| compound | space group | case | experiment | method | result |
|---|---|---|---|---|---|
| cubic BaMgPt4 | F-43m | - | - | r²SCAN | crystal density 13.47 g/cc; mean nearest-neighbour (NN) spacing 2.883 Å; lattice constant a 7.745 Å; ⟨d⟩ from the Mg site to its 16 NNs 3.245 Å |
| trigonal Cd5O6Zn | P31m | - | - | r²SCAN | crystal density 6.490 g/cc; mean nearest-neighbour (NN) spacing 2.098 Å; lattice constant a 6.177 Å; lattice parameter c 5.601 Å; average nearest-neighbor distance around Zn (CN = 4) 1.979 Å; average nearest-neighbor distance around Cd (CN = 4) 2.197 Å |
| cubic AgHfZn2 | F-43m | - | - | r²SCAN | crystal density 10.48 g/cc; mean nearest-neighbour (NN) spacing 2.779 Å; lattice constant a 6.418 Å; ⟨d⟩ from the Ag site to its 8 NNs 2.779 Å |
| tetragonal Fe2Ga | I4/mcm | - | - | r²SCAN | crystal density 7.698 g/cc; mean nearest-neighbour (NN) spacing 2.381 Å; lattice constant a 5.653 Å; lattice parameter c 4.899 Å; ⟨d⟩ from the Ga site to its 10 NNs 2.478 Å |
| cubic F6HfMg | Fm-3m | - | a = 7.916 Å (single crystal, 301 K, single-crystal X-ray diffraction) | r²SCAN | crystal density 4.184 g/cc; mean nearest-neighbour (NN) spacing 1.980 Å; lattice constant a 7.952 Å |
| cubic ordered Mg0.25Hg0.75O | P-43m | - | - | r²SCAN | crystal density 8.934 g/cc; mean nearest-neighbour (NN) spacing 2.081 Å; lattice constant a 5.043 Å; ⟨d⟩ from the Hg site to its 4 NNs 2.263 Å |
| monoclinic CMoNTi | P2/m | - | - | GGA-PBEsol | crystal density 7.234 g/cc; mean nearest-neighbour (NN) spacing 2.119 Å; lattice constant a 5.219 Å; unit cell dimension b 3.013 Å; lattice parameter c 5.258 Å; angle between the a and c axes of the conventional cell 109.4 degrees |
| rhombohedral ordered PbGe0.75Sn0.25 | R3m | - | - | r²SCAN | crystal density 7.228 g/cc; mean nearest-neighbour (NN) spacing 2.699 Å; lattice constant a 4.522 Å; lattice parameter c 45.36 Å; ⟨d⟩ from the Pb site to its 4 NNs 2.866 Å |
| Ca2Au | I4/mmm | - | - | r²SCAN | crystal density 5.207 g/cc; mean nearest-neighbour (NN) spacing 3.109 Å; lattice constant a 3.665 Å; lattice parameter c 13.16 Å; ⟨d⟩ from the Au site to its 8 NNs 3.109 Å |
| monoclinic MgSn2 | C2/m | - | - | r²SCAN | crystal density 5.754 g/cc; mean nearest-neighbour (NN) spacing 3.126 Å; lattice constant a 5.701 Å; unit cell dimension b 3.401 Å; lattice parameter c 7.845 Å; angle between the a and c axes of the conventional cell 96.75 degrees |
| cubic Ni2SiTi | Fm-3m | - | - | r²SCAN | crystal density 6.778 g/cc; mean nearest-neighbour (NN) spacing 2.487 Å; lattice constant a 5.743 Å; ⟨d⟩ from the Si site to its 8 NNs 2.487 Å |
| monoclinic C5V6 | C2/m | - | - | r²SCAN | crystal density 5.695 g/cc; mean nearest-neighbour (NN) spacing 1.959 Å; lattice constant a 5.090 Å; unit cell dimension b 8.781 Å; lattice parameter c 5.067 Å; angle between the a and c axes of the conventional cell 109.7 degrees |
| trigonal GeTe (germanium telluride) | P3m1 | - | GeTe (R3m): density 6.14 g/cm³ | rVV10 | crystal density 5.167 g/cc; mean nearest-neighbour (NN) spacing 2.818 Å; lattice constant a 4.060 Å; lattice parameter c 4.509 Å; ⟨d⟩ from the Te site to its 3 NNs 2.818 Å |
| trigonal C3V2Zr4 | P31m | - | - | r²SCAN | crystal density 6.193 g/cc; mean nearest-neighbour (NN) spacing 2.140 Å; lattice constant a 5.509 Å; lattice parameter c 5.129 Å; ⟨d⟩ from the Zr site to its 3 NNs 2.297 Å |
| cubic CaCuSiY | F-43m | - | - | r²SCAN | crystal density 4.246 g/cc; mean nearest-neighbour (NN) spacing 3.037 Å; lattice constant a 7.014 Å; ⟨d⟩ from the Si site to its 8 NNs 3.037 Å |
| trigonal CPSb2Ti4 | P-3m1 | - | - | r²SCAN | crystal density 6.054 g/cc; mean nearest-neighbour (NN) spacing 2.438 Å; lattice constant a 3.408 Å; lattice parameter c 13.03 Å; ⟨d⟩ from the Ti site to its 3 NNs 2.314 Å |
| tetragonal Al3CuP2S2 | P-4m2 | - | - | r²SCAN | crystal density 2.889 g/cc; mean nearest-neighbour (NN) spacing 2.321 Å; lattice constant a 3.808 Å; lattice parameter c 10.73 Å; ⟨d⟩ from the Al site to its 4 NNs 2.336 Å |
| cubic AuGaZr6 | Pm-3 | - | - | r²SCAN | crystal density 8.142 g/cc; mean nearest-neighbour (NN) spacing 2.816 Å; lattice constant a 5.496 Å; ⟨d⟩ from the Au site to its 12 NNs 3.069 Å |
| HfMoTi2N4 | Pmmm | - | - | r²SCAN | crystal density 8.616 g/cc; mean nearest-neighbour (NN) spacing 2.139 Å; lattice constant a 3.075 Å; unit cell dimension b 4.351 Å; lattice parameter c 6.140 Å; ⟨d⟩ from the Mo site to its 6 NNs 2.182 Å |
| RbZn4P2As | P4/mmm | - | - | HSE | crystal density 4.602 g/cc; mean nearest-neighbour (NN) spacing 2.602 Å; lattice constant a 4.110 Å; lattice parameter c 10.33 Å; ⟨d⟩ from the Zn site to its 4 NNs 2.532 Å |
| Mg3Sn3Zn2O8 | P4mm | - | - | r²SCAN | crystal density 5.575 g/cc; mean nearest-neighbour (NN) spacing 2.075 Å; lattice constant a 3.102 Å; lattice parameter c 21.29 Å; ⟨d⟩ from the Sn site to its 6 NNs 2.468 Å |
| rhombohedral Mg2Pb3 | R-3m | - | - | GGA-PBEsol | crystal density 8.328 g/cc; mean nearest-neighbour (NN) spacing 3.204 Å; lattice constant a 3.451 Å; lattice parameter c 38.88 Å; ⟨d⟩ from the Pb site to its 12 NNs 3.382 Å |
| tetragonal RhSc2Zn | P4/mmm | - | - | r²SCAN | crystal density 6.115 g/cc; mean nearest-neighbour (NN) spacing 2.814 Å; lattice constant a 3.220 Å; lattice parameter c 6.764 Å; ⟨d⟩ from the Zn site to its 14 NNs 3.050 Å |
| hexagonal SrO (strontium oxide) | P63/mmc | input structure: wurtzite (B4) | SrO (rock-salt, Fm-3m): density 5.1 g/cm³ | r²SCAN | crystal density 4.210 g/cc; mean nearest-neighbour (NN) spacing 2.471 Å; lattice constant a 4.280 Å; lattice parameter c 5.153 Å; minimum nearest-neighbour distance for Sr 2.471 Å |